PBE+D3(BJ) run on PtSSe in P-3m1, #164, Pt_i (q = 0), supercell size: 24 atoms, reference: pure elements finished: E_form = 2.11 eV
DFT (PBE) run on ordered Ge0.75Si0.25O2 in Cmmm, #65, As_O (site 3 of 3), 1/16 substitution finished: total magnetic moment per cell = 0.999 Bohr magnetons, highest spin magnetic moment among all atomic sites = 0.340 Bohr magnetons
PBE+D3(BJ) run on ordered GaTe0.25Se0.25S0.5 in P3m1, #156 finished: unit cell dimension a = 3.776 Å, c-axis lattice parameter = 15.85 Å
DFT (PBE) run on Ga2OSTe in Imm2, #44, As_Te (site 2 of 2), 1/6 substitution finished: calculated widest gap in the density of states around E_F = 0.967 eV, calculated HOMO-LUMO gap = 0.407 eV
DFT (PBE) run on Si2GeSn in R3m, (11-20) surface, 4.1 Å film, hydrogen-capped finished: conduction band minimum below the vacuum level = 3.09 eV
PET-MAD-S 1.6 (machine-learned potential) run on HfWSn2Si4O16 in P-4m2 finished: K_0 = 215 GPa
PBE+D4 run on HgIn in R-3m, #166 finished: electronic density of states near the Fermi level (within about 0.2 eV) = 0.417 states/eV per atom, average electron speed at the Fermi level = 12.04 10⁵ m/s
B3LYP run on ordered AlP0.5As0.5 in Cm, #8 finished: calculated band gap = 2.74 eV
MACE-MPA-0 (machine-learned potential) run on HfPtSi in Pnma, #62, (110) face, thickness t = 5.0 Å finished: surface formation energy = 1.88 J m⁻²
DFT (PBEsol) run on Cs2PtCl3F3 in Fmm2 finished: E_form = -1.75 eV atom⁻¹
PBE0 run on ordered Sn2SbBr0.5Cl0.5 in P2/m, #10 (remark: doubtful: it includes the strain energy of another functional's geometry) finished: mixing enthalpy with respect to R-3m Sn2SbCl and R-3m Sn2SbBr = 2.117 meV atom⁻¹
DFT (PBE) run on CuZn in R-3m, #166, (10-10) face, thickness t = 4.5 Å finished: calculated band gap = 0.00 eV [expt.: bulk CuZn (Pm-3m): band gap = 0 eV (metallic, no gap)]
DFT (PBEsol) run on ordered In0.5Ga0.5As0.5Sb0.5 in Pm, #6 finished: unit cell dimension a = 7.473 Å, b-axis lattice constant = 4.316 Å, c-axis lattice parameter = 10.57 Å
HSE06 hybrid DFT run on α-germanium selenide, 2D sheet, 2-layer-thick film finished: conduction band minimum below the vacuum level = 3.33 eV [expt.: GeSe (Pnma): electron affinity = 4.27 eV (ionisation energy less the band gap)]
B3LYP run on 2H-tin disulfide in P-3m1, #164 finished: calculated band gap = 2.43 eV [expt.: band gap = 2.2 eV (CdI2 type, berndtite)]
PET-OMAD-S (machine-learned potential) run on Ge5Si2C in P3m1, (11-20) surface, 7.5 Å film (remark: doubtful: the cells may differ in a second way, such as a distortion that only some of them made, so their differences needn't come from the stated change) finished: surface formation energy = 0.59 J m⁻²
DFT (PBEsol) run on Al2Bi2Te3 in R-3m, #166, Br_Te (3-fold site), 1/12 substitution finished: electronic density of states near the Fermi level (within about 0.4 eV) = 0.262 states/eV per atom
HSE06@PBE run on ordered CdSe0.5Te0.5 in P3m1, #156, S_Se, 1/9 substitution finished: calculated widest gap in the density of states around E_F = 0.998 eV, calculated HOMO-LUMO gap = 0.998 eV
DFT (PBE) run on TiMo2 in P21/m, (010) surface, 11.0 Å film finished: electronic density of states near the Fermi level (within about 0.2 eV) = 1.004 states/eV per atom
DFT (PBE) run on ordered Mg0.5Zn0.5Te in P-4m2, #115 finished: mean atomic volume = 32.0 Å³/atom
DFT (PBEsol) run on stishovite (SiO2) in P42/mnm, (100) surface, 8.5 Å film finished: ionization energy = 8.63 eV [expt.: SiO2 (amorphous): ionisation energy = 9.4 eV]
PET-OMat-S (machine-learned potential) run on Au2GaSn2Sb in P-4m2, #115 finished: mean atomic volume = 24.9 Å³/atom
rev-vdW-DF2 run on GeBiSbTe4 in R3m, #160, 2D sheet, 1 monolayer (remark: doubtful) finished: ionization energy = 5.37 eV
MACE-MPA-0 (machine-learned potential) run on CoPd in R-3m, #166, (10-10) face, thickness t = 4.6 Å finished: surface formation energy = 1.64 J m⁻²